1. Ge₂Sb₂Te₅ (P3m1): r²SCAN+rVV10 average volume per atom 30.0 A^3/atom
2. CsAuO (I4/mmm): PBE average volume per atom 28.4 A^3/atom; vs experiment: volume = 26.54 Å³/atom (diffraction)